Simulation summary

SnGe (F-43m)
functional: r2SCAN
volume: 28.8 Å³/atom

tetragonal Ge6SnSe7 (I4/mmm)
functional: PET-OMat-S (machine-learned potential)
volume: 24.1 Å³/atom

tetragonal ordered HgSe0.5Te0.5 (P-4m2)
functional: PBE
volume: 33.8 Å³/atom

orthorhombic CuGaO2 (Cmc2_1), biaxial ε∥ = -1.5%, (001) plane
functional: rev-vdW-DF2
volume: 12.0 Å³/atom
lab value: unstrained CuGaO2 (R-3m): volume 11.32 Å³/atom (diffraction)

orthorhombic CdHgSeTe (Pmm2)
functional: Stillinger-Weber (force field)
volume: 30.8 Å³/atom

sphalerite (ZnS), biaxial ε∥ = -1.2%, (001) plane
functional: PBE
volume: 19.9 Å³/atom
lab value: unstrained ZnS (F-43m): volume 20.51 Å³/atom (diffraction)

trigonal BeZnSeTe (P3m1), biaxial ε∥ = +0.75%, (0001) plane
functional: PBE
volume: 23.4 Å³/atom

HfPdSi (Pnma)
functional: PBE
volume: 16.3 Å³/atom
lab value: volume 16.05 Å³/atom (diffraction)